Crystal, Symmetry, System, measured, Method, Remark, Result
RuPdAs, F-43m, -, -, r²SCAN+rVV10, -, density of states N(E) averaged over approximately EF ± 0.2 eV 0.435 states/eV per atom; ⟨vF⟩ 6.653 10⁵ m/s
monoclinic K₂AuCuSe₂, "C2/m, monoclinic", cell parameters taken from Rb₂AuCuSe₂, -, DFT-PBEsol, -, nearest-neighbor distance averaged over all atoms 2.689 Å; average nearest-neighbor distance at the 9-coordinate K site 3.590 Å
monoclinic NaMn₃O₆, "C2/m, monoclinic", -, -, DFT-r2SCAN, -, lattice constant a 4.908 Å; unit-cell edge length b 8.491 Å; lattice constant c 5.843 Å; theoretical density 4.031 g/cm^3; nearest-neighbor distance averaged over all atoms 1.962 Å; lattice parameter β (conventional cell) 106.2 deg
V2GaC, P63/mmc, "+2% biaxial strain in the (0001) plane, other dimensions held", -, DFT-r2SCAN, -, nearest-neighbor distance averaged over all atoms 2.204 Å; smallest first-neighbour distance of gallium 2.725 Å; largest Ga–ligand distance in the first coordination shell 2.976 Å
trigonal SnTiS₃Te, "P3m1, trigonal", -, -, r²SCAN+rVV10, -, density of states N(E) averaged over approximately EF ± 0.2 eV 0.514 states/eV per atom
Ge2Bi2Te5, P1, P1 order with 56% unlike pairs, -, LAK, -, calculated band-gap energy 0.4 eV
orthorhombic Mn₃Co₃Al₅Ge, "Cmm2, orthorhombic", -, -, MACE-MPA-0 (machine-learned potential), without LO-TO splitting, ω_max(Γ) 341 cm⁻¹
rhombohedral GdSiO, "R3̄m, rhombohedral", -, -, DFT-PBEsol, -, magnetization M 2.3 μB/atom
CaMg2CdTe3Se, C2/m, -, -, DFT-PBEsol, -, V/N 26 Å^3/atom
triclinic ordered Sr₀.₅Ca₀.₅Si₂O₅, "P1, triclinic", -, -, DFT-r2SCAN, -, formation energy -3.1 eV per atom
tetragonal CaPbSn₂O₆, "P4/mmm, tetragonal", -, -, DFT-PBEsol, -, V/N 13 Å^3/atom
cubic double perovskite barium zinc tungstate, -, -, volume 13.37 Å³/atom (diffraction), PET-OMAD-S+D3(BJ) (machine-learned potential), -, V/N 13 Å^3/atom
tetragonal Ag₅Sn₂, "P4/mmm, tetragonal", -, -, DFT-PBEsol, -, theoretical density 9.317 g/cm^3; nearest-neighbor distance averaged over all atoms 2.843 Å; lattice constant a 4.225 Å; lattice constant c 7.756 Å; average first-shell bond length around the Ag site 2.932 Å
hexagonal ZnS (zinc sulfide), "P6₃mc, hexagonal", pressure: 2.5 GPa, "ZnS (sphalerite, F-43m) at ambient pressure: band gap 3.7 eV (0 K)", DFT-PBEsol, -, calculated band-gap energy 2.2 eV
Pb2Mg4SSe5, P3m1, -, -, PET-OMat-S (machine-learned potential), -, V/N 30 Å^3/atom
monoclinic Ir₂NiCu₂Al₅, "Cm, monoclinic", -, -, DFT-r2SCAN, -, formation energy -0.6 eV per atom
orthorhombic Mg₃RuPd₂InGe₂, "Amm2, orthorhombic", -, -, r²SCAN+rVV10+SOC, -, density of states N(E) averaged over approximately EF ± 0.2 eV 0.394 states/eV per atom
hexagonal GdGa₂, "P6/mmm, hexagonal", uniaxial strain ∥ [11̄00]: +2%, -, DFT-r2SCAN, -, magnetization M 2.4 μB/atom
NbRu5Al4, P4/mmm, at 1.5 GPa, -, DFT-PBEsol, -, V/N 14 Å^3/atom
tetragonal ordered MnCo₂Si₀.₅Ge₀.₅, "P4/mmm, tetragonal", -, -, MS0, -, magnetization M 1.2 μB/atom
Cd3Zn2Se4Te, R3m, -, -, DFT-r2SCAN, -, θD^el 201.9 K
tetragonal Mo₄Fe, "I4/m, tetragonal", -, -, PET-OMat-S (machine-learned potential), -, C44 82.50 GPa; Poisson's ratio (Hill) 0.324; aggregate compressional wave velocity VP 5.806 km s⁻¹; S-wave velocity of the polycrystalline material 2.964 km s⁻¹; θD^el 400.7 K
orthorhombic ordered Ta₀.₅Nb₀.₅O₂, "Pmn2₁, orthorhombic", pressure: 10 GPa, -, DFT-r2SCAN, -, density of states N(E) averaged over approximately EF ± 0.4 eV 0.388 states/eV per atom
monoclinic C₃H₅N₃O₄, "Cc, monoclinic", pressure: 3 GPa, "C3H5N3O4 (Cc): a = 3.622, b = 17.385, c = 9.026 Å (single crystal, 173 K, single-crystal X-ray diffraction, on the paper's own axes)", r²SCAN+D3(BJ), -, lattice constant a 3.274 Å; unit-cell edge length b 16.84 Å; lattice constant c 8.846 Å; theoretical density 2.004 g/cm^3; nearest-neighbor distance averaged over all atoms 1.123 Å; smallest first-neighbour distance of hydrogen 1.020 Å
orthorhombic CsNpCuS₃, "Cmcm, orthorhombic", uniaxial strain ∥ [010]: +2%, -, DFT-HSE06, -, magnetization M 0.5 μB/atom
trigonal Zr₂HfS₂Se₄, "P3m1, trigonal", under biaxial strain of -1.5% in the (0001) plane, -, DFT-HSE06, -, calculated band-gap energy 0.7 eV
orthorhombic CBr₄N₂S₃, "Pna2₁, orthorhombic", pressure: 2 GPa, -, rVV10, without LO-TO splitting, ω_max(Γ) 1296 cm⁻¹
WMo3S6Se2, Imm2, -, -, GFN1-xTB (tight binding), doubtful: it relaxed to a cell whose proportions differ from the given one's by over 8%, min. optical phonon freq. at Γ (imag. as negative) 22.10 cm⁻¹
tetragonal Mn₂AlZn, "P4/mmm, tetragonal", -, -, v2-sregTM, -, density of states N(E) averaged over approximately EF ± 0.2 eV 0.454 states/eV per atom; ⟨vF⟩ 3.384 10⁵ m/s; spin polarisation near the Fermi level -48.59 %; maximum local spin moment 2.368 Bohr magnetons
InGa3N4, R3m, +3% shear strain between [0001] and [1-100], -, DFT-r2SCAN, -, electron effective mass m* 0.12 m0
Sc2HfN3, P-3m1, -, -, DFT-r2SCAN, -, density of states N(E) averaged over approximately EF ± 0.2 eV 0.174 states/eV per atom
tetragonal Hf₄Mn₂Ir₄NiPtAl₄, "I4̄2m, tetragonal", -, -, DFT-r2SCAN, -, V/N 15 Å^3/atom